First-principles data

RPBE run on trigonal RhPd2 (0001) surface [P-3m1] finished: adsorption energy of atomic hydrogen at the GGA-RPBE level = -0.25 eV
r²SCAN run on LiNd4Se5 [I4/m], (001) surface finished: energy of hydrogen adsorption with the regularized-restored SCAN (r²SCAN) functional = 0.307 eV, r2SCAN-calculated adsorption energy E_ads for CO = -0.63 eV, difference in adsorption energy (H minus CO) at the r2SCAN level = 0.94 eV
r²SCAN run on Ca3Cu4 [Cmcm], (021) surface finished: γ_surf = 0.7 J/m2
r2SCAN+U run on FeWO4 [P-1] finished: largest atomic magnetic moment = 3.42 Bohr magnetons, saturation magnetic polarisation J_s = 0.00 T, energy of the lowest non-ferromagnetic order relative to the ferromagnetic state = -6 meV per magnetic atom; vs measured: FeWO4 (P2/c): ordered moment = 4.75 μB (for Fe, 30 K, neutron powder diffraction)
r2SCAN+rVV10 run on monoclinic BiScS2 [P2_1/m] finished: cell volume per atom = 25 Å³ per atom
the study of doping limits (r2SCAN, against HSE06's band edges) run on monoclinic Cu2ZnGeTeS3 [Cm] finished: upper limit of the Fermi level under n-type doping, measured down from the CBM = 0.73 eV, lowest Fermi level attainable by p-type doping, referenced to the VBM = -0.11 eV
r²SCAN run on tetragonal Ti2CO [I4_1/amd] finished: cell volume per atom = 10 Å³ per atom
r2SCAN+rVV10 run on monoclinic Ag2C6H3O4SBr·H2O [P2_1/c] finished: cell volume per atom = 12 Å³ per atom; vs measured: volume = 12.79 Å³/atom (295 K, diffraction)
r²SCAN run on B2 ScCd [Pm-3m] finished: ρ = 5.98 g/cm³, decomposition energy (negative if stable) = -66 meV/atom, cohesive energy (E_coh) = 2.87 eV/atom, density of states at the Fermi level = 0.81 per eV per atom
HSE run on hexagonal GaZr3N2 [P6_3/mmc] finished: calculated bandgap = 0.0 eV
r²SCAN run on tetragonal NaFe2As2 [I4/mmm] finished: formation enthalpy = -0.3 eV/atom
r²SCAN run on tetragonal Y2CuAg [P4/mmm] finished: shear modulus = 32 GPa, E-modulus = 84 GPa